* Mg2ZnCoF8 (space group P-1, no. 2), under +1.12% shear between [100] and [001]: DFT-r2SCAN largest on-site spin moment 2.766 μB, total energy per atom referenced to zero strain 0.360 meV/atom, stress in shear 0.911 GPa
* CsYHgSe3 (space group Cmcm): evGW0@r2SCAN calculated Eg 2.73 eV [lab value: band gap = 2.54 eV (single crystal, (001) face, single-crystal optical absorption)]